DFT results

Formula & Symmetry & System & experiment & Method & Remark & Result \\
\hline
monoclinic Cd2Zn4S3Se3 & Pm & point defect Hg_Zn (site 1 of 4), substitution level 1/8 & - & DD-r2SCANH & - & calculated widest gap near the Fermi level 2.387 eV; calculated gap between filled and empty levels 2.387 eV \\
monoclinic AlB6N7 & C2 & point defect V_N^0 (site 3 of 4), supercell of 56 atoms & - & HSE06 & - & calculated widest gap near the Fermi level 2.563 eV; calculated gap between filled and empty levels 1.411 eV; net spin moment of the cell 1 μB; largest spin moment on one atom 0.091 μB \\
monoclinic ordered CdS0.5Te0.5 & Cm & point defect V_Cd^0 (site 2 of 4), supercell of 32 atoms & - & HSE06 & doubtful: the moment doesn't fit the electron count, so bands are partly filled on this k-mesh & calculated widest gap near the Fermi level 1.040 eV; calculated gap between filled and empty levels 0.000 eV; net spin moment of the cell 1 μB; largest spin moment on one atom 0.303 μB \\
rhombohedral ordered CdS0.25Te0.75 & R3m & point defect V_Cd^0 (site 3 of 4), supercell of 32 atoms & - & HSE06 & doubtful: the run may have ended in a false, metastable or unconverged electronic or spin state & calculated widest gap near the Fermi level 1.585 eV; calculated gap between filled and empty levels 0.000 eV \\
Sn2S3Se & - & Bi substituting for Se in a sheet, 1 in 6 & - & HISS & - & calculated widest gap near the Fermi level 0.865 eV; calculated gap between filled and empty levels 0.865 eV; net spin moment of the cell 1 μB; largest spin moment on one atom 0.308 μB \\
Zn4In4PO9 & Cm & far pair & - & HSE06 & - & calculated widest gap near the Fermi level 0.256 eV; calculated gap between filled and empty levels 0.000 eV \\
triclinic Tl2Cu2ZrS4 & P-1 & - & - & HSE06 & - & calculated widest gap near the Fermi level 1.191 eV; calculated gap between filled and empty levels 1.191 eV \\
tetragonal AgCd2AlS4 & I-42m & - & - & r2SCAN & - & calculated widest gap near the Fermi level 1.801 eV; calculated gap between filled and empty levels 1.801 eV \\
rhombohedral TlCu2InCl6 & R-3 & point defect Ge_In, substitution level 1/4 & - & HSE06 & - & calculated widest gap near the Fermi level 2.254 eV; calculated gap between filled and empty levels 0.000 eV \\
Mg3Zn3S5Se & Cm & neutral Zn-on-Mg antisite (next to 4 S), 36-atom cell & - & HSE06 & - & calculated widest gap near the Fermi level 3.527 eV; calculated gap between filled and empty levels 3.527 eV \\
monoclinic AuInTe2 & P21 & point defect Se_Te (4-fold site), substitution level 1/16 & - & HSE06 & - & calculated widest gap near the Fermi level 0.721 eV; calculated gap between filled and empty levels 0.721 eV \\
Ti2PtNiGe2 & Pm & - & - & HSE06 & - & calculated widest gap near the Fermi level 0.768 eV; calculated gap between filled and empty levels 0.768 eV \\
rhombohedral HfGe2Si3N8 & R-3m & point defect N_i^0, supercell of 28 atoms & - & r2SCAN & doubtful & calculated widest gap near the Fermi level 0.775 eV \\
zinc-blende InSb & F-43m & point defect Gd_In, dopant: Gd, 6.25% & undoped InSb (zincblende, F-43m): band gap 0.18 eV (298 K) & HSE06 & - & calculated widest gap near the Fermi level 0.682 eV; calculated gap between filled and empty levels 0.682 eV; net spin moment of the cell 7 μB; largest spin moment on one atom 6.938 μB \\
monoclinic Zn4HfSnO8 & P2/m & point defect F_O (next to 2 Sn and 2 Zn), substitution level 1/16 & - & HSE06 & - & calculated widest gap near the Fermi level 2.679 eV; calculated gap between filled and empty levels 0.000 eV \\
rhombohedral MgB2GeO6 & R-3 & - & - & DSH & - & calculated widest gap near the Fermi level 8.836 eV; calculated gap between filled and empty levels 8.836 eV \\
ScAlN2 & P2/m & - & - & r2SCAN & - & calculated widest gap near the Fermi level 1.175 eV; calculated gap between filled and empty levels 1.175 eV \\
trigonal CsLiTeCl6 & P312 & - & - & r2SCAN-L & - & calculated widest gap near the Fermi level 3.180 eV; calculated gap between filled and empty levels 3.180 eV \\
cubic LiBC4N4 & P-43m & - & - & LDA & - & calculated widest gap near the Fermi level 6.524 eV; calculated gap between filled and empty levels 6.524 eV \\
spinel GeCu2O4 & - & point defect Cr_Cu, substitution level 1/8 & - & revPBE0 & doubtful: the cell isn't fully relaxed & calculated widest gap near the Fermi level 1.021 eV; calculated gap between filled and empty levels 1.021 eV; net spin moment of the cell 3 μB; largest spin moment on one atom 2.618 μB \\
trigonal ordered MoSe1.5Te0.5 & P3m1 & - & MoSe1.5Te0.5 (alloy, P63/mmc): optical gap 1.42 eV (1 layer, photoluminescence peak) & HSE06 & - & calculated widest gap near the Fermi level 1.145 eV; calculated gap between filled and empty levels 1.145 eV \\
hexagonal WMo2Se2Te4 & P-6m2 & - & - & DD-RSH-CAM & - & calculated widest gap near the Fermi level 0.788 eV; calculated gap between filled and empty levels 0.788 eV \\
Ga3N2P & P31m & O substituting for N (site 2 of 2), 1 in 12 & - & LDA & - & calculated widest gap near the Fermi level 0.231 eV; calculated gap between filled and empty levels 0.000 eV \\
trigonal RbHgBiBr6 & P312 & point defect F_i^0, supercell of 27 atoms & - & ωB97X & doubtful & calculated widest gap near the Fermi level 5.791 eV \\
monoclinic InGa2P2Sb & Cm & point defect V_P^0 (next to 3 Ga and 1 In), supercell of 36 atoms & - & HSE06 & - & calculated widest gap near the Fermi level 0.228 eV; calculated gap between filled and empty levels 0.000 eV \\
alpha-quartz GeO2 & P3121 & - & band gap 6.6 eV (hexagonal, quartz type) & WC & - & calculated widest gap near the Fermi level 3.425 eV; calculated gap between filled and empty levels 3.425 eV \\
RbAgO2 & Cmcm & Cl substituting for O, 1 in 16 & - & HSEsol & - & calculated widest gap near the Fermi level 1.739 eV; calculated gap between filled and empty levels 1.739 eV; net spin moment of the cell 1 μB; largest spin moment on one atom 0.406 μB \\
triclinic Cd2ZnTe3 & P1 & - & - & HSE06 & - & calculated widest gap near the Fermi level 1.595 eV; calculated gap between filled and empty levels 1.595 eV \\
MgGeP2 & I-42d & Ca substituting for Mg, 1 in 8 & undoped MgGeP2 (sphalerite, F-43m): band gap 2.0 eV & r2SCAN & - & calculated widest gap near the Fermi level 1.613 eV; calculated gap between filled and empty levels 1.613 eV \\
wolframite-type NiMoO4 & - & point defect Cd_Ni, substitution level 1/4 & undoped NiMoO4 (P2/c): band gap 1.7 eV (polycrystal, 295 K, optical reflectance edge) & r2SCAN+rVV10 & not the ground state & calculated widest gap near the Fermi level 1.612 eV; calculated gap between filled and empty levels 1.612 eV \\
HgZn3STe3 & P3m1 & neutral Zn vacancy (next to 4 Te), 32-atom cell & - & HSE06 & - & calculated widest gap near the Fermi level 0.748 eV; calculated gap between filled and empty levels 0.000 eV \\
In7P5As2 & I-4m2 & Ga substituting for In (site 2 of 4), 1 in 14 & - & r2SCAN & - & calculated widest gap near the Fermi level 0.750 eV; calculated gap between filled and empty levels 0.750 eV \\